Simulation summary

We ran EV93 on Hg replacing In (Hg_In) in InAt₃ (space group C2/m, no. 12) (1 in 8) and found that its theoretical largest gap near EF is 1.144 eV and its theoretical energy gap between occupied and unoccupied states is 0.000 eV.
When a neutral missing Se atom (v_Se) (site 3 of 6) in GaIn₇Te₂Se₆ (space group Pm, no. 6) (32-atom cell) is calculated with BEEF-vdW, the theoretical largest gap near EF is 0.390 eV and the theoretical energy gap between occupied and unoccupied states is 0.390 eV.
We ran PBEsol+D3 on neutral Se on the S site (Se_S) (site 1 of 2) in Zn₆S₅Se (space group P31m, no. 157) (36-atom cell) and found that its theoretical largest gap near EF is 2.149 eV and its theoretical energy gap between occupied and unoccupied states is 2.149 eV.
In the lab, NiWO4 (P2/c) shows an optical gap of 3.0 eV (from a Tauc plot that assumes an indirect gap, at room temperature, by optical absorption, on a platelet of compacted powder). When Pb substituting for Ni in NiWO4 (space group P2/c) (1 in 4) is calculated with DFT-PBEsol (remark: not the ground state), the theoretical largest gap near EF is 0.522 eV and the theoretical energy gap between occupied and unoccupied states is 0.522 eV.
We ran DFT-PBEsol on VTi₂O₆ (space group P4₂/mnm, no. 136) and found that its theoretical largest gap near EF is 1.190 eV and its theoretical energy gap between occupied and unoccupied states is 0.000 eV.
We ran DFT-HSE06 on Na₂H₄NiSe₂O₁₀ (space group P1̄, no. 2) and found that its theoretical largest gap near EF is 5.362 eV, its theoretical energy gap between occupied and unoccupied states is 5.362 eV and its largest local magnetic moment (spin contribution) is 1.772 μ_B.
When LuLa₃O₆ (space group R3̄, no. 148) is calculated with B1WC, the theoretical largest gap near EF is 5.119 eV and the theoretical energy gap between occupied and unoccupied states is 5.119 eV.
In experiments on undoped Cu2ZnSiS4 (orthorhombic wurtz-stannite, Pmn21), the optical gap is 3.25 eV (optical band edge). When Pt substituting for Zn in Cu2ZnSiS4 (space group Pmn21) (1 in 4) is calculated with DFT-HSE06, the theoretical largest gap near EF is 1.588 eV and the theoretical energy gap between occupied and unoccupied states is 0.580 eV.
We ran vdW-DF-C09 on Ba₂SiS₄ (space group P2₁/m, no. 11) and found that its theoretical largest gap near EF is 3.141 eV and its theoretical energy gap between occupied and unoccupied states is 3.141 eV.
When Ta replacing Sr (Ta_Sr) in cubic perovskite SrSiO₃ (1 in 7) is calculated with DD-r2SCANH (remark: doubtful: the moment doesn't fit the electron count, so bands are partly filled on this k-mesh), the theoretical largest gap near EF is 3.081 eV, the theoretical energy gap between occupied and unoccupied states is 0.000 eV, the net spin magnetisation per cell is 1.5 μ_B and the largest local magnetic moment (spin contribution) is 1.262 μ_B.
Experiment gives In3PAs2 (alloy, F-43m) a band gap of 0.7 eV (0 K, transmission edge and photoluminescence). We ran HISS on In3PAs2 (space group P3m1) and found that its theoretical largest gap near EF is 0.968 eV and its theoretical energy gap between occupied and unoccupied states is 0.968 eV.
When Li replacing Hg (Li_Hg) (next to 2 Se and 2 Te) in HgCdSeTe (space group P2, no. 3) (1 in 6) is calculated with DFT-HSE06, the theoretical largest gap near EF is 0.769 eV and the theoretical energy gap between occupied and unoccupied states is 0.000 eV.
We ran DFT-HSE06 on a neutral missing Cd atom (v_Cd) in GaCd₂LiS₄ (space group I4̄2m, no. 121) (32-atom cell) and found that its theoretical largest gap near EF is 2.324 eV, its theoretical energy gap between occupied and unoccupied states is 0.000 eV, its net spin magnetisation per cell is 2 μ_B and its largest local magnetic moment (spin contribution) is 0.289 μ_B.
As measured, undoped Y2O3 (Ia-3) has a band gap of 5.6 eV (approximate). We ran DD-RSH-CAM on Ag replacing Y (Ag_Y) in A-type Y₂O₃ (space group P3̄m1, no. 164) (1 in 12) and found that its theoretical largest gap near EF is 3.631 eV, its theoretical energy gap between occupied and unoccupied states is 2.714 eV, its net spin magnetisation per cell is 2 μ_B and its largest local magnetic moment (spin contribution) is 0.538 μ_B.
When a neutral missing O atom (v_O) (site 4 of 5) in NbAlSc₂O₇ (space group Cm, no. 8) (33-atom cell) is calculated with DFT-HSE06, the theoretical largest gap near EF is 2.892 eV and the theoretical energy gap between occupied and unoccupied states is 2.757 eV.
We ran optB86b-vdW on Ga₂B₃N₅ (space group Cm, no. 8) and found that its theoretical largest gap near EF is 3.022 eV and its theoretical energy gap between occupied and unoccupied states is 3.022 eV.
When an isolated sheet of Pt₂Hf₂S₃Se₅ is calculated with HSEsol, the theoretical largest gap near EF is 1.302 eV and the theoretical energy gap between occupied and unoccupied states is 1.302 eV.
When GeSe2 (amorphous) is measured, the optical gap is 2.2 eV (optical absorption). We ran vdW-DF2 on cristobalite-like GeSe₂ (space group I4̄2d, no. 122) and found that its theoretical largest gap near EF is 1.382 eV and its theoretical energy gap between occupied and unoccupied states is 1.382 eV.
When Se substituting for O (next to 3 Cd and 1 Zn) in CdZnO2 (space group R3m) (1 in 16) is calculated with CAM-B3LYP, the theoretical largest gap near EF is 3.362 eV and the theoretical energy gap between occupied and unoccupied states is 3.362 eV.
We ran GW (G0W0@r2SCAN) on Si₅GeSn₄ (space group C2, no. 5) and found that its theoretical largest gap near EF is 0.473 eV and its theoretical energy gap between occupied and unoccupied states is 0.473 eV.
When Rh replacing Lu (Rh_Lu) in TaLuO₄ (space group P2/c, no. 13) (1 in 4) is calculated with r2SCAN-L, the theoretical largest gap near EF is 1.842 eV and the theoretical energy gap between occupied and unoccupied states is 1.842 eV.
We ran BEEF-vdW on P replacing S (P_S) (site 4 of 6) in SnHfS₃Se (space group P3m1, no. 156) (1 in 18) and found that its theoretical largest gap near EF is 0.720 eV and its theoretical energy gap between occupied and unoccupied states is 0.080 eV.
We ran HISS on Mo substituting for Nb in NbVO5 (space group Pmn21) (25% Mo) and found that its theoretical largest gap near EF is 3.355 eV, its theoretical energy gap between occupied and unoccupied states is 3.355 eV and its net spin magnetisation per cell is 1 μ_B.
We ran DFT-HSE06 on Y3Sc2InN6 (space group P-3m1) and found that its theoretical largest gap near EF is 1.420 eV and its theoretical energy gap between occupied and unoccupied states is 1.420 eV.
When GaInScN₃ (space group Cm, no. 8) is calculated with DFT-HSE06, the theoretical largest gap near EF is 2.485 eV and the theoretical energy gap between occupied and unoccupied states is 2.485 eV.
When a neutral Cu interstitial (Cuᵢ) in RuSr₃NaO₆ (space group R3̄c, no. 167) (44-atom cell) is calculated with DFT-HSE06 (remark: not the ground state), the theoretical largest gap near EF is 0.724 eV, the theoretical energy gap between occupied and unoccupied states is 0.331 eV, the net spin magnetisation per cell is 11 μ_B and the largest local magnetic moment (spin contribution) is 1.837 μ_B.
In the lab, Ag3AsO4 (P-43n) shows an optical gap of 1.55 eV (from a Tauc plot for direct transitions, at an unstated temperature, by diffuse reflectance, on a powder). We ran HSEsol on Ag₃AsO₄ (space group R3c, no. 161) and found that its theoretical largest gap near EF is 1.299 eV and its theoretical energy gap between occupied and unoccupied states is 1.299 eV.
We ran RS-DDH on As substituting for S (site 2 of 3) in Cd6S5Se (space group P1) (1 in 15) (remark: doubtful) and found that its theoretical largest gap near EF is 1.038 eV.
We ran DFT-HSE06 on Cd substituting for Y in Y2Si2O7 (space group P21/m) (1 in 8) and found that its theoretical largest gap near EF is 5.753 eV, its theoretical energy gap between occupied and unoccupied states is 0.276 eV, its net spin magnetisation per cell is 1 μ_B and its largest local magnetic moment (spin contribution) is 0.381 μ_B.
We ran r2SCAN+D3(BJ)-ATM on a neutral Ga-on-Al antisite (site 3 of 7) in GaAl7As4Sb4 (space group R3m) (48-atom cell) and found that its theoretical largest gap near EF is 0.879 eV and its theoretical energy gap between occupied and unoccupied states is 0.879 eV.
When PdLi₂Br₆ (space group P3̄1m, no. 162) is calculated with HSE06+D3(BJ), the theoretical largest gap near EF is 2.021 eV and the theoretical energy gap between occupied and unoccupied states is 2.021 eV.
We ran DFT-HSE06 on S replacing P (S_P) (site 1 of 8) in Al₅In₃P₈ (space group R3m, no. 160) (1 in 24) and found that its theoretical largest gap near EF is 1.692 eV and its theoretical energy gap between occupied and unoccupied states is 0.000 eV.